DFT results

HSE06 predicts that ordered Hf0.75Zr0.25C (space group P4/mmm) has a volume of 13 Å³ per atom. r2SCAN predicts that InAgGeTe4 (space group I-4) has an elastic Debye temperature of 152.5 K. PET-MAD-S 1.6 (machine-learned potential) predicts that Zn2Y2AsSbO2 (space group P4mm) has a shear modulus (Hill average) of 29.25 GPa, a Young's modulus (Hill average) of 77.54 GPa, an elastic constant C11 of 154.7 GPa, an elastic constant C12 of 45.52 GPa, an elastic constant C13 of 43.43 GPa and an elastic constant C33 of 104.3 GPa. rMS-RPBEl predicts that SrTa2O6 (strontium metatantalate) (space group P-31m) has an energy of formation of -2.8 eV per atom. r2SCAN+rVV10 gives LaInS2 (space group R3m) a computed smallest direct gap of 2.475 eV. PBEsol predicts that CuIn2AsSe2 (space group I-4m2) (+3% biaxial strain in the (001) plane, other dimensions held) has a lowest optical phonon at the zone centre (negative if imaginary) of 41.70 cm⁻¹. When unstrained YSi2 (phase not stated) is measured, the band gap is 0 eV (metallic, no gap). HSE06 gives ThSi2-type yttrium disilicide (space group I41/amd) ((001)-plane biaxial strain: +0.5%) a computed band gap of 0.0 eV. HSE06 predicts that the Sc-Hf-Zn compound Sc2HfZn (space group P4/mmm) has a computed band gap of 0.0 eV. r2SCAN gives Lu2AsPO8 (space group I-4m2) a volume of 12 Å³ per atom. r2SCAN predicts that TiZrTa2N4 (space group Pmm2) has an electron-phonon coupling constant λ of 0.510 and an electrons' mean free path at 300 K of 5.371 nm. PBEsol gives the Zn-La-Pt-Al compound ZnLaPt2Al2 (space group P-3m1) (at the lattice parameters of MgLaPt2Al2) a computed band gap of 0.0 eV. TM predicts that InAlTeS5 (space group P1) has an energy of formation of -0.5 eV per atom. optPBE-vdW predicts that the Hf-Fe compound HfFe5 (space group F-43m) (2.5 GPa) has a volume of 13 Å³ per atom. LDA predicts that Y2RuCo3 (space group R-3m) (remark: doubtful: it includes the strain energy of another functional's geometry) has an energy of formation of -0.2 eV per atom. HSEsol+SOC gives Cu2AlGaSe2Te2 (space group C2) a computed band gap of 1.4 eV. PBEsol gives SnS2 (tin(IV) sulfide) (space group Pnnm) a volume of 24 Å³ per atom. HSE12s gives ordered NbAs0.25P0.75 (space group C2) ((001) biaxial strain, ε_∥ = +1.5%, ε_⊥ = 0) a density of states within about 0.2 eV of the Fermi level of 0.090 states/eV per atom, an energy relative to the unstrained cell of 10.98 meV/atom and a mean in-plane stress, positive in tension of 7.045 GPa. AM05 predicts that Na4HF3 (space group Pm-3m) has a computed band gap of 5.2 eV. In experiments on Sb2Se3 (orthorhombic Pbnm, Pnma), the highest zone-centre phonon is 213.3 cm⁻¹ (single crystal, Raman spectroscopy). r2SCAN predicts that Sb2Se3 (antimony(III) selenide) (space group P21/m) (remark: without LO-TO splitting) has a top optical phonon of 223 cm⁻¹. PBEsol predicts that MgRb2GeTe4 (space group I-42m) (remark: without LO-TO splitting) has a top optical phonon of 261 cm⁻¹. PET-MAD-S 1.6 (machine-learned potential) predicts that the potassium sodium yttrium iodide K2NaYI6 (space group R3) has an energy of formation of -1.8 eV per atom. r2SCAN predicts that double perovskite TaLa2NaO6 (uniaxial strain ∥ [100]: +3%) has a volume of 14 Å³ per atom. LDA gives the Hf-Au-In-Ga compound Hf4Au4InGa3 (space group P-43m) (remark: doubtful: it includes the strain energy of another functional's geometry) an energy of mixing from HfAuIn and HfAuGa in the F-43m structure of 7.926 meV/atom. r2SCAN predicts that Na2MgSnBr6 (space group R3) has an energy of formation of -1.6 eV per atom.